DFT results

At the PBEsol level, ZnCuNaTe₂ in P4̄m2 shows a bulk modulus of 46 GPa. At the SevenNet-0 (machine-learned potential) level, SnGaFe₆ in P4/mmm shows a bulk modulus of 154 GPa. At the PBEsol level, MnP-type PdSi in Pnma shows a lattice constant a of 5.544 Å, a lattice constant b of 3.447 Å, a lattice constant c of 6.087 Å, a density of 7.680 g/cm³, a mean distance to the nearest neighbour of 2.431 Å and a shortest distance from Pd to its first shell of neighbours of 2.431 Å. Experimentally, it has a = 5.65, b = 3.4, c = 6.15 Å (powder, X-ray diffraction, on the paper's own axes) and a density of 7.69 g/cm³. According to PBE, a sheet of MoSeTe has a lattice constant a of 3.437 Å, a mean distance to the nearest neighbour of 2.614 Å and a height between the outermost atoms of 3.482 Å. According to MACE-MPA-0 (machine-learned potential), CaBe2Ge2-type Pt₂SrAs₂ (+1.5% biaxial strain in the (001) plane) has an energy relative to the unstrained cell of 2.599 meV/atom and a mean in-plane stress, positive in tension of 1.343 GPa. At the r2SCAN level, ThSbS in P4/nmm shows a formation energy of -1.55 eV per atom. According to SevenNet-0+D3(BJ) (machine-learned potential), Li3SrGaTe4 in P-43m has a bulk modulus of 25 GPa. According to PBEsol, NaZnP in P4/nmm (remark: without LO-TO splitting) has a highest zone-center phonon of 296 cm⁻¹. At the PBEsol level, 4H-Ag in P6₃/mmc (+0.75% uniaxial strain along [1-100]) shows a volume of 16.7 Å³ per atom. Measurements on unstrained Ag (P63/mmc) find a volume of 18.04 Å³/atom (diffraction). According to PBE+D4, Al₂NP in P6̄m2 has an electron effective mass of 0.14 electron masses. At the SevenNet-l3i5 (machine-learned potential) level, MoZrN₂ in P3̄m1 shows a volume of 11.4 Å³ per atom. At the PBE level, TiO₂ in P3₁21 shows a mean electronic relative permittivity of 3.658, a long-wavelength refractive index (mean over directions) of 1.913 and a birefringence (extraordinary less ordinary index) of 0.036. In the lab, TiO2 (phase not stated) shows a refractive index of 2.71 (average index). In the lab, TiO2 (rutile, P42/mnm) shows an electronic permittivity of 7.37 (weighted mean over directions) and a size of the birefringence of 0.287 (mean value).